Computed values

compound  space group  system  theory  remark  result  experiment
tetragonal barium molybdate  -  -  PBE+U  -  second-order elastic constant C33 76.8 GPa; second-order elastic constant C44 24.9 GPa; second-order elastic constant C66 28.2 GPa  -
bismutocolumbite (bismuth niobate)  -  -  PBE0  -  formation energy -2.17 eV per atom  -
tetragonal TiAu2  I4/mmm  -  DFT (r2SCAN)  -  formation energy -0.49 eV per atom  -
orthorhombic RbCuZrS3  Cmcm  -  DFT (PBEsol)  -  theoretical smallest direct band-gap energy Eg,dir 0.53 eV  band gap = 1.44 eV (diffuse reflectance)
orthorhombic samarium scandate  Pnma  with r2SCAN cell and atomic positions  LAK  4f levels left out  theoretical VBM–CBM gap 5.16 eV  SmScO3 (Pnma): optical gap = 5.55 eV (from extrapolating the direct absorption edge, at an unstated temperature, by spectroscopic ellipsometry, on a film)
YNiGe3  Cmmm  -  BEEF-vdW  -  lattice parameter along the a axis 4.136 Å; b lattice parameter 21.817 Å; lattice constant c 4.116 Å  a = 4.054, b = 21.52, c = 4.062 Å (orthorhombic SmNiGe3-type, 300 K, Cmmm setting, powder x-ray diffraction with Si reference, on the paper's own axes)
TaCl5  C2/m  -  PET-MAD (a learned potential that was trained on r2SCAN), at its own relaxed structure and not DFT's  -  volume 28.3 Å³ per atom  volume = 26.38 Å³/atom (193 K, diffraction)
chalcopyrite magnesium silicon phosphide  -  -  rev-vdW-DF2  -  volume 21.0 Å³ per atom  volume = 20.65 Å³/atom (diffraction)
perovskite potassium nickel trifluoride  -  -  DFT (PBE)  -  compression modulus 75 GPa  bulk modulus = 83.41 GPa (perovskite, 298 K, isothermal, ultrasonic pulse)
rutile zinc fluoride  P42/mnm  -  DFT (r2SCAN)  -  static dielectric constant κ 7.3  -
BaNd2ZnO5  I4/mcm  -  HSE06+D3  -  high-frequency dielectric constant 4.19  -
tetragonal ScAu2  I4/mmm  -  SCAN  -  formation energy -1.04 eV per atom  formation enthalpy = -250.2 kJ/mol (high-temperature direct synthesis calorimetry)
orthorhombic iodine  -  -  r2SCANh  -  Debye temperature θD 102 K  Debye temperature = 105 K (calorimetric, fit at T near theta/2)
3C-silicon carbide  -  -  vdW-DF-cx  -  longitudinal sound velocity 12.1 km s⁻¹; shear wave velocity 7.64 km s⁻¹; Debye temperature θD 1134 K  longitudinal speed of sound = 11.2 km/s (cubic), Debye temperature = 1200 K (3C); SiC (phase not stated): transverse speed of sound = 7640 m/s, or 7.64 km/s (ceramic, density 3.1 g/cm3, acoustic microscopy pulse echo)
karrooite (MgTi2O5)  Cmcm  -  B3LYP  -  second-order elastic constant C33 260 GPa; second-order elastic constant C44 77.4 GPa; second-order elastic constant C66 58.8 GPa  -
langasite-type STGS  -  -  RPBE  -  theoretical smallest direct band-gap energy Eg,dir 3.88 eV  -
rock-salt hafnium nitride  Fm-3m  -  revTPSS  -  second-order elastic constant C33 636 GPa; second-order elastic constant C44 116 GPa; second-order elastic constant C66 116 GPa  C44 = 150 GPa (295 K, neutron scattering)
xenotime erbium phosphate  -  -  rev-vdW-DF2  -  formation energy -3.19 eV per atom  formation enthalpy = -1985 kJ/mol (powder, 298 K, oxide-melt drop solution calorimetry)
Heusler Mn2VGa  -  -  DFT (LDA)  -  spin moment at the Mn site 1.13 Bohr magnetons; spin moment at the V site 0.45 Bohr magnetons  ordered moment = -1.28 μB (for Mn, 295 K, neutron diffraction at room temperature), ordered moment = 0.71 μB (for V, 295 K, neutron diffraction at room temperature)
orthorhombic CsPbI2Br  Pnma  -  r2SCAN0  -  theoretical VBM–CBM gap 3.25 eV  -
rhombohedral thallium bismuth sulfide  R-3m  -  OFR2  -  volume 26.5 Å³ per atom  volume = 26.59 Å³/atom (295 K, diffraction)
PbHfO3  Pbam  -  r2SCAN+rVV10  -  compression modulus 144 GPa  bulk modulus = 142 GPa (orthorhombic perovskite)
aluminum antimonide  -  geometry: r2SCAN-rVV10  DFT (PBEsol)  on the structure from r²SCAN+rVV10, of the electrons alone, at long wavelengths  refractive index 3.44; Δn 0.000  refractive index = 3.2 (298 K)
rhombohedral beryllium silicate  R-3  -  BLYP  -  theoretical VBM–CBM gap 5.91 eV  band gap = 8.5 eV (single crystal, 300 K, estimate from VUV reflection and luminescence excitation spectra)